Task: estimate the GGA-PBE result for the scandium cobalt silicide ScCoSi3 [Cmmm, no. 65].
Answer: volume 15.3 Å³/atom

Q: What does HSE06 hybrid DFT give for Tl2ZnF4 [I4/mmm]?
A: The net moment is 0.00 μB/atom.

Q: What does r2SCAN meta-GGA give for intermetallic SrAuBi [P63mc, no. 186]?
A: The bulk modulus is 44 GPa.

Task: estimate the GGA-PBE result for Pr1 Sb1 Te1 [Pnma, no. 62].
Answer: volume 30.8 Å³/atom

Task: estimate the r2SCAN meta-GGA result for the lithium yttrium selenide LiYSe2 [R-3m, no. 166].
Answer: energy to give off solid Se 3.37 eV per atom and mass that the first step gives off as Se 15.6 %

Task: estimate the GGA-PBEsol result for the rubidium gold bromide RbAuBr4 [P21/c, no. 14].
Answer: calculated least direct gap 1.56 eV

Task: estimate the r²SCAN+rVV10 result for CsTc3Te6 [P-1].
Answer: energy of formation -0.41 eV/atom

Task: estimate the HSE06 hybrid DFT result for the zinc manganese sulfide ZnMn4S5 [R3m, no. 160].
Answer: band gap by HSE06 3.35 eV

Task: estimate the r²SCAN+U result for TiRuF8 [P21/c].
Answer: largest altermagnetic splitting 0.17 eV, mean altermagnetic splitting 0.026 eV and lead of the best altermagnetic order over the best other 0.0 meV per magnetic atom

Q: What does r2SCAN meta-GGA give for B1 Mn1 Si1 [Fdd2, no. 43]?
A: The net moment is 0.00 μB/atom.

Q: What does GGA-PBE give for B2 Ba1 Hf1 O6 [C2/c, no. 15]?
A: The calculated band gap is 4.06 eV.

Task: estimate the r2SCAN meta-GGA result for the calcium iron ruthenium oxide Ca2Fe2RuO8 [C2, no. 5].
Answer: density 4.40 g/cm³ and cohesive energy 5.28 eV/atom

Q: What does r2SCAN meta-GGA give for the tantalum tungsten carbide Ta3WC2 [P3m1, no. 156]?
A: The density is 15.46 g/cm³, the energy above competing phases is 62 meV/atom, the cohesive energy is 8.37 eV/atom and the states at Fermi level is 0.29 per eV per atom.

Q: What does r2SCAN meta-GGA give for the osmium beryllium silicide OsBeSi [Pnma, no. 62]?
A: The density is 11.08 g/cm³, the energy above competing phases is 50 meV/atom and the cohesive energy is 5.99 eV/atom.

Q: What does r2SCAN meta-GGA give for EuSiB2O6 [P1]?
A: The density is 4.82 g/cm³, the energy above competing phases is 65 meV/atom and the cohesive energy is 6.51 eV/atom.

Q: What does r2SCAN meta-GGA give for Cr1 H1 O2 [R-3m, no. 166]?
A: The volume is 8.4 Å³/atom.
In the lab, Cr1 H1 O2 (Pmn21) shows a volume of 7.82 Å³/atom (diffraction).